How well do first-principles methods describe InO(OH) (Pmn21)?

### Density
| source | value | notes |
|---|---|---|
| hybrid DFT (HSE06) | 6.12 g/cm³ | calculated |
| DFT (PBE) | 5.889 g/cm³ | calculated |
| HSE06+D3 | 6.26 g/cm³ | calculated |
| DFT (r2SCAN) | 6.12 g/cm³ | calculated |
| optB86b-vdW | 6.04 g/cm³ | calculated |
| DFT (LDA) | 6.389 g/cm³ | calculated |
| r2SCAN+rVV10 | 6.18 g/cm³ | calculated |
| DFT (PBEsol) | 6.182 g/cm³ | calculated |
| experiment | 6.25 g/cm³ | X-ray density |

### Band gap
| source | value | notes |
|---|---|---|
| GW (G0W0 from PBE) | 3.02 eV | calculated |
| HSE06+D3 | 3.71 eV | calculated |
| mBJ | 3.92 eV | calculated |
| DFT (PBEsol) | 1.97 eV | calculated |
| WC | 1.82 eV | calculated |
| hybrid DFT (HSE06) | 3.54 eV | calculated |
| LAK | 2.81 eV | calculated |
| DFT (r2SCAN) | 2.55 eV | calculated |
| GW (G0W0 from PBEsol) | 3.39 eV | calculated |
| DFT (PBE) | 1.75 eV | calculated |
| DFT (LDA) | 1.90 eV | calculated |
| GW (G0W0 from r2SCAN) | 4.03 eV | calculated |
| TPSS | 2.17 eV | calculated |
| revPBE+D3(BJ) | 1.79 eV | calculated |
| experiment | 3.7 eV | optical gap, at an unstated temperature, by diffuse reflectance, on a powder |

### Volume
| source | value | notes |
|---|---|---|
| HSE06+D3 | 9.81 Å³/atom | calculated |
| PET-OMAD-S (machine-learned potential) | 9.937 Å³/atom | calculated |
| SevenNet-0+D3(BJ) (machine-learned potential) | 10.21 Å³/atom | calculated |
| PET-OMat-S (machine-learned potential) | 10.44 Å³/atom | calculated |
| PET-MAD-S 1.6 (machine-learned potential) | 9.994 Å³/atom | calculated |
| r2SCAN+D4 | 9.968 Å³/atom | calculated |
| DFT (PBE) | 10.42 Å³/atom | calculated |
| DFT (r2SCAN) | 10.03 Å³/atom | calculated |
| DFT (LDA) | 9.52 Å³/atom | calculated |
| hybrid DFT (HSE06) | 10.03 Å³/atom | calculated |
| DFT (PBEsol) | 9.927 Å³/atom | calculated |
| the RPA on the volume (on r2SCAN's orbitals) | 10.03 Å³/atom | calculated |
| SevenNet-l3i5 (machine-learned potential) | 10.41 Å³/atom | calculated |
| MACE-MPA-0 (machine-learned potential) | 10.45 Å³/atom | calculated |
| experiment | 9.80 Å³/atom | diffraction |